Formula & Space group & Case & Theory & Remark & Result & observed \\
\hline
epsilon-TaN & P-62m & +0.75% equibiaxial strain in (10-10) & DFT-PBE & - & calculated band gap 0.00 eV & unstrained TaN (ε, hexagonal, P-62m): band gap 0 eV (a metal, no gap) \\
ordered MnS0.5Te0.5 & R-3m & - & PET-OMat-S (machine-learned potential) & not the ground state & bulk modulus B0 51 GPa & - \\
InGaAlAs3 & P3m1 & - & DFT-r2SCAN & - & mean atomic volume 24.6 Å3/atom & - \\
ScTaO4 & Cmmm & - & DFT-PBE & - & mean atomic volume 12.0 Å3/atom & - \\
Cd4HfSnO8 & P2/m & at a pressure of 5 GPa & DFT-r2SCAN & - & mean atomic volume 12.5 Å3/atom & - \\
NiAs2 & C2/c & - & DFT-PBEsol & without LO-TO splitting & highest optical phonon frequency at Γ 323 cm^-1 & - \\
SrAgCrF7 & C2 & - & PBE+U & - & unit-cell edge length a 10.99 Å; b-axis length 11.00 Å; unit-cell parameter c 5.601 Å; interaxial angle β in the conventional cell 118.1 degrees & - \\
Sn2ZrTiS8 & - & freestanding sheet & HSEsol & - & VBM depth below vacuum 7.13 eV & - \\
TaVN2 & P4/mmm & - & DFT-PBEsol & - & unit-cell edge length a 3.014 Å; unit-cell parameter c 4.250 Å; D_calc 11.18 g/cm³; mean NN distance 2.125 Å; shortest Ta–X distance (X in the first shell) 2.125 Å; largest Ta–ligand distance in the first coordination shell 2.131 Å & - \\
TaNbC & P3m1 & +1.5% biaxial strain in the (11-20) plane & DFT-PBEsol & - & strain perpendicular to the (11-20) plane -0.935 % & - \\
FeCl2 & - & sheet & rVV10 & - & enthalpy of formation -0.83 eV/atom & - \\
Tl2Ga2SbBi3 & Pm & - & DFT-PBEsol & - & D_calc 9.700 g/cm³; mean NN distance 2.978 Å; unit-cell edge length a 4.440 Å; b-axis length 4.431 Å; unit-cell parameter c 11.33 Å; interaxial angle β in the conventional cell 95.08 degrees & - \\
AgCo2 & P-3m1 & - & DFT-PBE & - & polycrystalline P-wave velocity 4.954 km s⁻¹; polycrystalline shear wave velocity 2.590 km s⁻¹; Debye temperature (elastic) 363.8 K & - \\
HfTi2VO8 & P2 & +0.8% equibiaxial strain in (010) & DFT-HSE06 & - & largest on-site spin moment 0.774 μB & - \\
BaHI & P4/nmm & +3.38% shear strain between [100] and [001] & LDA (VWN) & - & reciprocal of the direction-averaged inverse hole effective mass 0.647 mₑ & - \\
BaPd2Bi2 & P4/mmm & - & LAK & - & mean atomic volume 30.2 Å3/atom & - \\
BiSbS3 & - & sheet & PBEsol+D3(BJ) & doubtful & VBM depth below vacuum 5.97 eV & - \\
VSnO4 & Pnc2 & - & DFT-r2SCAN & - & mean atomic volume 10.9 Å3/atom & - \\
cubic CsPbF3 & Pm-3m & +1.5% biaxial strain parallel to (001), zero out-of-plane strain & HSE06@PBE & - & calculated lowest direct band-gap energy E_dir 4.091 eV & - \\
HfTa5C6 & C2/m & sheared by +1.5% between the [010] and [001] axes & rev-vdW-DF2 & - & DOS near EF (about ±0.4 eV) 0.298 states/eV per atom & - \\
LaCoPS & P4/nmm & - & DFT-PBEsol & - & mean atomic volume 17.5 Å3/atom & - \\
VNbO4 & I41md & - & PET-OMat-S (machine-learned potential) & without LO-TO splitting & highest optical phonon frequency at Γ 785 cm^-1 & - \\
In2AlP2Sb & Imm2 & +1.5% equibiaxial strain in (100) & DFT-PBEsol & doubtful: the gap is so narrow that the bands may be crossed or inverted & calculated lowest direct band-gap energy E_dir 0.042 eV & - \\
Li2MnO2 & Immm & - & MACE-MPA-0 (machine-learned potential) & not the ground state; doubtful: it relaxed to a cell whose proportions differ from the given one's by over 8% & G_Hill 38.45 GPa; VRH Young's modulus 97.13 GPa; ν (Hill average) 0.263; polycrystalline P-wave velocity 6.239 km s⁻¹; polycrystalline shear wave velocity 3.538 km s⁻¹; Debye temperature (elastic) 528.2 K & - \\
P-AuBr & - & -3% [100] uniaxial strain & PBE0@PBE & - & calculated lowest direct band-gap energy E_dir 3.106 eV & - \\
Y3Fe5GeO14 & P3 & - & PBE+U & - & enthalpy of formation -2.48 eV/atom & - \\
trigonal Se & - & -0.75% [11-20] uniaxial strain & PBE+D3(BJ) & - & conduction-band effective mass 0.09 mₑ & - \\
GeZn2O3 & C2 & - & MACE-MPA-0 (machine-learned potential) & - & frequency of the lowest Γ-point optical mode (negative values denote imaginary frequencies) 86.02 cm^-1 & - \\
CuC2N2S2 & P-1 & - & PBE+D3(BJ) & - & largest C–ligand distance in the first coordination shell 1.182 Å & - \\
YFe6Ga6 & Immm & - & DFT-PBE & - & largest on-site spin moment 1.980 μB & YFe6Ga6 (alloy, I4/mmm): ordered moment 1.68 μB (for Fe, 15 K, neutron powder diffraction) \\
cubic NaTaO3 & Pm-3m & -3% uniaxial strain along [001] & DFT-HSE06 & - & calculated band gap 3.61 eV & unstrained NaTaO3 (Pnma): optical gap 4.0 eV (at room temperature, from the onset of optical absorption) \\
Mo2Re2S7Se & P3m1 & +1.5% biaxial strain in the (0001) plane & PBE+D3(BJ) & - & strain perpendicular to the (0001) plane -0.875 % & - \\